DFT results

LuScSe$_2$O$_6$F$_2$ (No. 6) was studied in HSE06, where its mass per unit volume equals 4.640 g cm⁻³, its average nearest-neighbor distance equals 1.824 Å, its unit-cell parameter a equals 4.227 Å, its lattice parameter b equals 6.789 Å, its unit-cell parameter c equals 6.400 Å and its β (conventional cell) equals 94.26 degrees.
As measured, Na0.5Bi0.5TiO3 (alloy, rhombohedral perovskite, R3c) has a density of 6.01 g/cm³ (ceramic, X-ray density, powder XRD Rietveld). NBT (NaBiTi$_2$O$_6$) (No. 146) was studied in HSE06, where its mass per unit volume equals 6.006 g cm⁻³, its average nearest-neighbor distance equals 1.955 Å, its unit-cell parameter a equals 5.451 Å, its unit-cell parameter c equals 13.66 Å and its average Ti-site bond length (6 nearest neighbors) equals 1.980 Å.
Within r2SCAN, NaPbTlBr$_6$ (No. 149) is found to have a mass per unit volume of 4.925 g cm⁻³, an average nearest-neighbor distance of 2.840 Å, a unit-cell parameter a of 7.353 Å, a unit-cell parameter c of 6.582 Å and an average Na-site bond length (6 nearest neighbors) of 3.048 Å.
MgZn4S3Te2 (I-4m2) was studied in r2SCAN, where its mass per unit volume equals 4.466 g cm⁻³, its average nearest-neighbor distance equals 2.460 Å, its unit-cell parameter a equals 4.066 Å, its unit-cell parameter c equals 28.66 Å and its average Zn-site bond length (4 nearest neighbors) equals 2.436 Å.
Within PBEsol, Sn$_6$S$_3$TeSe$_2$ (No. 8) is found to have a mass per unit volume of 5.901 g cm⁻³, an average nearest-neighbor distance of 2.889 Å, a unit-cell parameter a of 7.219 Å, a lattice parameter b of 12.57 Å, a unit-cell parameter c of 7.211 Å and a β (conventional cell) of 109.8 degrees.
Within r2SCAN, Ga$_3$BP$_3$Sb (No. 38) is found to have a mass per unit volume of 4.571 g cm⁻³, an average nearest-neighbor distance of 2.208 Å, a unit-cell parameter a of 3.818 Å, a lattice parameter b of 7.608 Å, a unit-cell parameter c of 10.87 Å and an average Ga-site bond length (4 nearest neighbors) of 2.399 Å.
Nb$_2$AlMo (No. 123) was studied in r2SCAN, where its mass per unit volume equals 7.614 g cm⁻³, its average nearest-neighbor distance equals 2.790 Å, its unit-cell parameter a equals 3.328 Å, its unit-cell parameter c equals 6.079 Å and its average Al-site bond length (8 nearest neighbors) equals 2.824 Å.
Measurements on InTe (tetragonal, I4/mcm) find a density of 6.29 g/cm³. Within r2SCAN+D3(BJ), InTe (R3m) is found to have a mass per unit volume of 5.595 g cm⁻³, an average nearest-neighbor distance of 2.814 Å, a unit-cell parameter a of 4.318 Å, a unit-cell parameter c of 26.74 Å and an average Te-site bond length (3 nearest neighbors) of 2.848 Å.
Ba$_3$Zr$_2$SnO$_9$ (No. 164) was studied in r2SCAN, where its mass per unit volume equals 6.502 g cm⁻³, its average nearest-neighbor distance equals 2.256 Å, its unit-cell parameter a equals 5.909 Å, its unit-cell parameter c equals 7.238 Å and its average Zr-site bond length (6 nearest neighbors) equals 2.098 Å.
Within PBEsol, MnSi$_4$ (No. 229) is found to have a mass per unit volume of 3.844 g cm⁻³, an average nearest-neighbor distance of 2.272 Å, a unit-cell parameter a of 5.248 Å and an average Si-site bond length (2 nearest neighbors) of 2.272 Å.
ordered In$_{0.2}$Ga$_{0.8}$Sb$_{0.6}$P$_{0.4}$ (No. 44) was studied in r2SCAN, where its mass per unit volume equals 5.192 g cm⁻³, its average nearest-neighbor distance equals 2.481 Å, its unit-cell parameter a equals 4.189 Å, its lattice parameter b equals 21.04 Å, its unit-cell parameter c equals 5.956 Å and its average bond length from Sb to its 4 closest atoms equals 2.659 Å.
Within r2SCAN, Pt5Ge (C2/m) is found to have a mass per unit volume of 18.89 g cm⁻³, an average nearest-neighbor distance of 2.566 Å, a unit-cell parameter a of 8.857 Å, a lattice parameter b of 4.089 Å, a unit-cell parameter c of 5.589 Å and a β (conventional cell) of 114.5 degrees.
Within r2SCAN, BaRhAu$_2$ (No. 166) is found to have a mass per unit volume of 10.46 g cm⁻³, an average nearest-neighbor distance of 2.831 Å, a unit-cell parameter a of 4.611 Å, a unit-cell parameter c of 16.40 Å and an average Au-site bond length (6 nearest neighbors) of 2.767 Å.
CaHgZn$_2$Te$_4$ (No. 82) was studied in r2SCAN, where its mass per unit volume equals 5.418 g cm⁻³, its average nearest-neighbor distance equals 2.731 Å, its unit-cell parameter a equals 6.566 Å, its unit-cell parameter c equals 12.54 Å and its average Ca-site bond length (4 nearest neighbors) equals 3.032 Å.
When CoSi2 (cubic, Fm-3m) is measured, the density is 4.94 g/cm³ (theoretical density). cobalt disilicide (CoSi$_2$) (No. 123) was studied in r2SCAN, where its mass per unit volume equals 5.147 g cm⁻³, its average nearest-neighbor distance equals 2.336 Å, its unit-cell parameter a equals 2.702 Å, its unit-cell parameter c equals 5.087 Å and its average Co-site bond length (8 nearest neighbors) equals 2.357 Å.
Cd$_9$InSb$_2$ (No. 164) was studied in r2SCAN, where its mass per unit volume equals 7.868 g cm⁻³, its average nearest-neighbor distance equals 3.002 Å, its unit-cell parameter a equals 7.006 Å, its unit-cell parameter c equals 6.802 Å and its average Cd-site bond length (12 nearest neighbors) equals 3.271 Å.
RbBiSTe (No. 160) was studied in r2SCAN, where its mass per unit volume equals 5.589 g cm⁻³, its average nearest-neighbor distance equals 3.068 Å, its unit-cell parameter a equals 4.371 Å, its unit-cell parameter c equals 24.46 Å and its average Rb-site bond length (3 nearest neighbors) equals 3.312 Å.
Within r2SCAN, ordered BaAl$_{1.5}$Ga$_{0.5}$O$_4$ (No. 1) is found to have a mass per unit volume of 4.354 g cm⁻³, an average nearest-neighbor distance of 1.896 Å, a unit-cell parameter a of 5.208 Å, a lattice parameter b of 5.262 Å, a unit-cell parameter c of 8.832 Å and an average bond length from Al to its 4 closest atoms of 1.754 Å.
Within r2SCAN, La$_3$Hf$_2$ScGa$_6$ (No. 65) is found to have a mass per unit volume of 7.723 g cm⁻³, an average nearest-neighbor distance of 2.935 Å, a unit-cell parameter a of 5.062 Å, a lattice parameter b of 15.09 Å, a unit-cell parameter c of 6.963 Å and an average bond length from Sc to its 8 closest atoms of 2.893 Å.
SrPdNi$_4$ (No. 187) was studied in r2SCAN, where its mass per unit volume equals 7.814 g cm⁻³, its average nearest-neighbor distance equals 2.541 Å, its unit-cell parameter a equals 5.122 Å, its unit-cell parameter c equals 4.010 Å and its mean distance between the Ni site and its first-shell neighbors equals 2.511 Å.
Within PBEsol, Au$_3$Ni$_2$In (No. 187) is found to have a mass per unit volume of 14.70 g cm⁻³, an average nearest-neighbor distance of 2.670 Å, a unit-cell parameter a of 2.881 Å, a unit-cell parameter c of 12.94 Å and an average Ni-site bond length (12 nearest neighbors) of 2.756 Å.
Within r2SCAN, ordered GeS$_{0.8}$Se$_{0.2}$ (No. 139) is found to have a mass per unit volume of 4.652 g cm⁻³, an average nearest-neighbor distance of 2.583 Å, a unit-cell parameter a of 3.855 Å, a unit-cell parameter c of 27.41 Å and an average Ge-site bond length (6 nearest neighbors) of 2.731 Å.
HfSn$_3$S$_6$Se$_2$ (No. 166) was studied in r2SCAN, where its mass per unit volume equals 4.983 g cm⁻³, its average nearest-neighbor distance equals 2.597 Å, its unit-cell parameter a equals 7.538 Å, its unit-cell parameter c equals 17.98 Å and its average Hf-site bond length (6 nearest neighbors) equals 2.572 Å.
Within r2SCAN, Ti5Cu (Cmmm) is found to have a mass per unit volume of 5.203 g cm⁻³, an average nearest-neighbor distance of 2.697 Å, a unit-cell parameter a of 4.239 Å, a lattice parameter b of 13.34 Å, a unit-cell parameter c of 3.418 Å and an average Cu-site bond length (8 nearest neighbors) of 2.690 Å.
MgAs$_2$ (No. 33) was studied in r2SCAN, where its mass per unit volume equals 3.583 g cm⁻³, its average nearest-neighbor distance equals 2.472 Å, its unit-cell parameter a equals 10.26 Å, its lattice parameter b equals 5.616 Å, its unit-cell parameter c equals 5.605 Å and its average bond length from As to its 4 closest atoms equals 2.535 Å.
Within r2SCAN, Rb2MgSnSe4 (I-4) is found to have a mass per unit volume of 3.901 g cm⁻³, an average nearest-neighbor distance of 2.777 Å, a unit-cell parameter a of 7.745 Å, a unit-cell parameter c of 8.941 Å and an average Rb-site bond length (4 nearest neighbors) of 3.471 Å.
Within r2SCAN, Mg$_3$SnSe$_4$ (No. 123) is found to have a mass per unit volume of 4.674 g cm⁻³, an average nearest-neighbor distance of 2.725 Å, a unit-cell parameter a of 4.013 Å, a unit-cell parameter c of 11.20 Å and an average Se-site bond length (6 nearest neighbors) of 2.825 Å.
Pb$_3$Sn$_3$SeS$_5$ (No. 8) was studied in r2SCAN+rVV10, where its mass per unit volume equals 6.330 g cm⁻³, its average nearest-neighbor distance equals 2.773 Å, its unit-cell parameter a equals 7.018 Å, its lattice parameter b equals 12.16 Å, its unit-cell parameter c equals 7.842 Å and its β (conventional cell) equals 107.3 degrees.
Within r2SCAN, RhPt (No. 221) is found to have a mass per unit volume of 16.72 g cm⁻³, an average nearest-neighbor distance of 2.679 Å, a unit-cell parameter a of 3.093 Å and an average Pt-site bond length (8 nearest neighbors) of 2.679 Å.
Within r2SCAN, HfPbO$_4$ (No. 119) is found to have a mass per unit volume of 8.305 g cm⁻³, an average nearest-neighbor distance of 2.093 Å, a unit-cell parameter a of 4.014 Å, a unit-cell parameter c of 11.16 Å and an average Pb-site bond length (6 nearest neighbors) of 2.169 Å.
In the lab, Cs2AgInCl6 (Fm-3m) shows a = 10.481 Å (cubic double perovskite (elpasolite), powder XRD). Within r2SCAN, Cs2AgInCl6 double perovskite (Fm-3m) is found to have a mass per unit volume of 4.013 g cm⁻³, an average nearest-neighbor distance of 2.792 Å, a unit-cell parameter a of 10.51 Å and an average In-site bond length (6 nearest neighbors) of 2.539 Å.
Within r2SCAN, Hf$_3$SnO$_8$ (No. 215) is found to have a mass per unit volume of 9.795 g cm⁻³, an average nearest-neighbor distance of 2.058 Å, a unit-cell parameter a of 5.099 Å and an average Sn-site bond length (4 nearest neighbors) of 1.971 Å.